First-principles data

Calculations on orthorhombic MgZnSnO4 [Imma, no. 74] with G0W0 with the Bethe-Salpeter equation (from r2SCAN) yield a theoretical optical gap E_opt from G_0W_0 plus the Bethe-Salpeter equation of 4.36 eV, an energy of the lowest-lying direct excitonic state at the G₀W₀+BSE level of 4.41 eV and a theoretical electron–hole binding energy counted in the optical gap E_opt of 0.27 eV.
Calculations on CdAs2O6 [P-31m] with G0W0 with the Bethe-Salpeter equation (from r2SCAN) (remark: estimated for the indirect exciton, with the direct one at 5.08 eV) yield a theoretical optical gap E_opt from G_0W_0 plus the Bethe-Salpeter equation of 4.62 eV.
With G0W0 with the Wannier-Mott model (from r2SCAN), we obtain for rhombohedral Ba3In4O9 [R32, no. 155] (remark: with the binding by the Wannier-Mott model) a theoretical optical gap E_opt from G_0W_0 plus the Bethe-Salpeter equation of 3.24 eV and an energy of the lowest-lying direct excitonic state at the G₀W₀+BSE level of 3.26 eV.
Calculations on monoclinic Na2Ti3O7 (sodium trititanate) [P21/m, no. 11] with G0W0 with the Bethe-Salpeter equation (from r2SCAN) yield a theoretical optical gap E_opt from G_0W_0 plus the Bethe-Salpeter equation of 4.11 eV, an energy of the lowest-lying direct excitonic state at the G₀W₀+BSE level of 4.15 eV and a theoretical electron–hole binding energy counted in the optical gap E_opt of 1.17 eV. Experiment gives it an optical gap of 3.7 eV (pristine, undoped, UV-vis diffuse reflectance).
With G0W0 with the Wannier-Mott model (from r2SCAN), we obtain for BaCdO2 [Pnma] (remark: with the binding by the Wannier-Mott model) a theoretical optical gap E_opt from G_0W_0 plus the Bethe-Salpeter equation of 2.31 eV and an energy of the lowest-lying direct excitonic state at the G₀W₀+BSE level of 2.41 eV.
With G0W0 with the Bethe-Salpeter equation (from r2SCAN), we obtain for tetragonal TiSnO4 [P-421m, no. 113] a theoretical optical gap E_opt from G_0W_0 plus the Bethe-Salpeter equation of 3.30 eV, an energy of the lowest-lying direct excitonic state at the G₀W₀+BSE level of 3.30 eV and a theoretical electron–hole binding energy counted in the optical gap E_opt of 0.43 eV.
With G0W0 with the Wannier-Mott model (from r2SCAN), we obtain for orthorhombic Ba2BiInS5 [Cmc21, no. 36] (remark: estimated for the indirect exciton, with the direct one at 2.98 eV, and with the binding by the Wannier-Mott model) a theoretical optical gap E_opt from G_0W_0 plus the Bethe-Salpeter equation of 2.53 eV. In the lab, it shows a band gap of 1.55 eV (UV-vis-NIR optical absorption).
With G0W0 with the Bethe-Salpeter equation (from r2SCAN), we obtain for Ca4ZnO5 [I4] a theoretical optical gap E_opt from G_0W_0 plus the Bethe-Salpeter equation of 5.11 eV, an energy of the lowest-lying direct excitonic state at the G₀W₀+BSE level of 5.18 eV and a theoretical electron–hole binding energy counted in the optical gap E_opt of 0.36 eV.